Simulation summary

- LaB6 [Pm-3m], under an applied pressure of 6 GPa: LDA V/N 10 Å^3/atom; vs experiment: LaB6 (Pm-3m) at ambient pressure: volume = 10.26 Å³/atom (diffraction)
- ordered Hf0.25Zr0.75Se2 [Cmmm]: GGA-PBEsol mass per unit volume 6.554 g cm⁻³, mean nearest-neighbor separation 2.803 Å, a-axis lattice constant 9.183 Å, b-axis lattice constant 13.04 Å, unit-cell parameter c 4.588 Å, mean distance between the selenium site and the 4 closest atoms 2.815 Å
- FeVO4 [Cmmm]: PET-OMat-S (machine-learned potential) Voigt–Reuss–Hill shear modulus 88.18 GPa, Hill-averaged Young's modulus 225.4 GPa
- NbLaPb2O6 [Pmm2]: GGA-PBEsol d_max from Pb to its first coordination shell 2.784 Å
- Hf2SrBaO6 [P4/mmm], +2.4% [110] uniaxial strain: GGA-PBEsol stress along the uniaxial loading direction (positive for tension) 6.720 GPa
- Mo2ZrS6, two-dimensional crystal: optB86b-vdW work function 6.0 eV
- matlockite-type BaFI [P4/nmm]: CHGNet 0.3.0 (machine-learned potential) V/N 31 Å^3/atom; vs experiment: volume = 28.74 Å³/atom (diffraction)
- Bi5Pb [P-62m], under an applied pressure of 6 GPa: GGA-PBEsol volumetric strain -8.196 %
- PtO2, sheet: GGA-PBEsol a-axis lattice constant 3.119 Å, mean nearest-neighbor separation 2.029 Å, distance between the outermost atomic planes 1.871 Å, shortest bond length from Pt to its first coordination sphere 2.029 Å, d_max from Pt to its first coordination shell 2.029 Å
- NbOBrI, two-dimensional crystal, ε_biax = -0.75% in plane: GGA-PBE directionally averaged hole effective mass (harmonic mean) 5.443 m_e, strain energy 1.018 meV per atom, avg. in-plane σ2D (tension > 0) -0.580 N/m
- ZnAu2SiS4 [I-42m], under an applied pressure of 4 GPa: PBE0@PBE calculated Eg 2.1 eV
- yavapaiite-type MoBaP2O8, (001)-plane biaxial strain: +2%: GGA-PBEsol a-axis lattice constant 8.563 Å, b-axis lattice constant 5.372 Å, unit-cell parameter c 7.632 Å, mass per unit volume 4.010 g cm⁻³, mean nearest-neighbor separation 1.683 Å, shortest bond length from P to its first coordination sphere 1.519 Å; vs experiment: MoBaP2O8 (C2/m): a = 8.178, b = 5.278, c = 7.802 Å (2 K, high-resolution neutron powder diffraction, on the paper's own axes)